[PBEsol] Cu3In2AlO6 [C2/m]: bulk elastic modulus = 149 GPa
[DD-r²SCANH] Sr2ZnO2Br2 [C2/m]: theoretical minimum direct band gap = 6.529 eV
[HSE06+BSE] BeZn3S4 [P-43m]: refractive index n at 589 nm with electron-hole interaction = 2.548
[PBEsol] GaZn2Ge [R3m], on the lattice of GaAl2Ge: mean density of states in a window of roughly ±0.2 eV centred on E_F = 0.400 states/eV per atom, average Fermi velocity = 10.81 10⁵ m/s, unscreened plasma energy averaged over polarisation directions = 8.699 eV, basal-plane Drude plasma energy ħω_p = 7.897 eV, Drude ħω_p (c-axis component) = 10.11 eV, ρ_0λ averaged over transport directions = 7.785 10⁻¹⁶ Ω m²
[PBEsol] SnN2 [Pa-3]: isotropic Poisson ratio (VRH) = 0.202, longitudinal wave velocity of the polycrystalline aggregate = 7.252 km/s, S-wave velocity of the polycrystalline material = 4.430 km/s, elastic-constant Debye temperature T_D = 654.8 K
[HSE06+D3(BJ)] TaPt2SSe5 [P3m1], +0.8% biaxial strain in the (0001) plane: mean density of states in a window of roughly ±0.2 eV centred on E_F = 0.229 states/eV per atom, energy relative to the unstrained structure = 1.568 meV per atom, avg. in-plane stress (+ = tension) = 1.551 GPa
[PET-OMAD-S (machine-learned potential)] V3B4 [Immm]: cell volume per atom = 8.3 Å^3/atom [lab value: volume = 8.62 Å³/atom (295 K, diffraction)]
[PBEsol] Ni2In [Fd-3m]: mean density of states in a window of roughly ±0.2 eV centred on E_F = 1.296 states/eV per atom, Voigt–Reuss–Hill shear modulus = 37.00 GPa, Young's modulus (Voigt–Reuss–Hill average) = 103.0 GPa, C11 = 201.9 GPa, C12 = 137.2 GPa, C44 = 40.46 GPa
[PBEsol] Co3V2O8 [P-1]: elastic-constant Debye temperature T_D = 399.1 K
[r²SCAN+SOC] HfTiZnIn [P4mm]: formation energy from the elements = -0.21 eV atom⁻¹
[r²SCAN] Hg4BeS4Te [Imm2]: cell volume per atom = 25.0 Å^3/atom
[BLYP] Ca2Co3Au [R-3m]: mean density of states in a window of roughly ±0.2 eV centred on E_F = 0.821 states/eV per atom, degree of spin polarisation around E_F = -54.06 %, largest local spin magnetic moment μ_spin = 1.360 μB
[r²SCAN] CsHO [Cmc21], -3% biaxial strain in the (001) plane: ε_s = 11.0
[PET-MAD-S 1.6 (machine-learned potential)] Mg3Cu2In [P4/mmm], -1.5% biaxial strain in the (001) plane: energy relative to the unstrained structure = 1.595 meV per atom, avg. in-plane stress (+ = tension) = -0.989 GPa
[PET-OMAD-S (machine-learned potential)] La2AsSe [R-3m]: bulk elastic modulus = 74 GPa
[HSE03] V3C2N [C2/m]: mean density of states in a window of roughly ±0.4 eV centred on E_F = 0.477 states/eV per atom
[PET-OMat-S (machine-learned potential)] Ti2NiAl3 [R-3m]: C44 = 88.63 GPa, isotropic Poisson ratio (VRH) = 0.218, longitudinal wave velocity of the polycrystalline aggregate = 7.492 km/s, S-wave velocity of the polycrystalline material = 4.501 km/s, elastic-constant Debye temperature T_D = 601.5 K
[PBEsol] Ba3SrPd4Ag2 [C2]: bulk elastic modulus = 56 GPa
[r²SCAN] BaCaNi2Ru2Ge4 [C222]: cell volume per atom = 18.8 Å^3/atom
[vdW-DF] Ba2Mn3As2O2 [I-4m2]: mean density of states in a window of roughly ±0.2 eV centred on E_F = 0.373 states/eV per atom, degree of spin polarisation around E_F = -51.32 %, largest local spin magnetic moment μ_spin = 4.085 μB
[r²SCAN] CdZn4Te5 [R3m]: lowest zone-center optical phonon frequency (negative if imaginary) = 26.53 cm^-1, Tr(κ_L)/3 at 300 K = 6.349 W/m·K, lattice thermal conductivity perpendicular to the c axis at 300 K = 7.052 W/m·K, lattice thermal conductivity parallel to c (300 K) = 4.941 W/m·K, average lattice thermal conductivity of the isotopically pure crystal at 300 K = 6.527 W/m·K
[r²SCAN] GeSi4C5 [I-4], on the lattice of SnSi4C5: mean NN distance = 1.930 Å, average distance from the Ge site to its 4 nearest neighbors = 2.015 Å
[PBEsol] SrAgIBr5 [P1]: bulk elastic modulus = 10 GPa
[MACE-MPA-0 (machine-learned potential)] Ba3Eu3Ca2Mg4 [I4/mmm] (remark: not the ground state): Voigt–Reuss–Hill shear modulus = 9.33 GPa, Young's modulus (Voigt–Reuss–Hill average) = 23.36 GPa, Γ-point frequency of the computational cell's topmost phonon branch = 151.5 cm^-1, energy of mixing ΔE_mix (reference states: Ba3CaMg2 and Eu3CaMg2, both in space group P4/mmm) = 21.26 meV per atom, isotropic Poisson ratio (VRH) = 0.252, longitudinal wave velocity of the polycrystalline aggregate = 2.812 km/s